First-principles data

## Y2GeAs in Cmcm
LDA results
density of electronic states g(E) within roughly 0.2 eV on either side of the Fermi level: 0.355 states/eV per atom

## Li2UTe3 in C2/m, (010) surface, 12.7 Å film
GGA-PBEsol results
magnetic moment per atom: 0.33 μ_B/atom

## BaIrCu in C2/m, (100) surface, 10.6 Å film
MS1 results
density of electronic states g(E) within roughly 0.2 eV on either side of the Fermi level: 0.554 states/eV per atom

## ScCoSn4 in Fmmm, Fe substituting for Co, 1 in 4
SevenNet-0 (machine-learned potential) results
substitutional energy: 0.25 eV

## Na2Tl3Br5, (100)-oriented film, thickness ≈ 13 Å, indices referred to the ordered cell
LDA results
electron affinity: 3.40 eV

## barium trisulfide in Aea2
PBEsol+D3 results
calculated E_gap: 0.90 eV
experiment: BaS3 (P-421m): band gap = 2.6 eV (film, 295 K, optical transmission)

## MoRh2Ni in Amm2
HSE12 results
density of electronic states g(E) within roughly 0.4 eV on either side of the Fermi level: 0.447 states/eV per atom

## Mg2WPd9 in P4/mmm
r2SCAN+D3(BJ) results
density of electronic states g(E) within roughly 0.4 eV on either side of the Fermi level: 0.610 states/eV per atom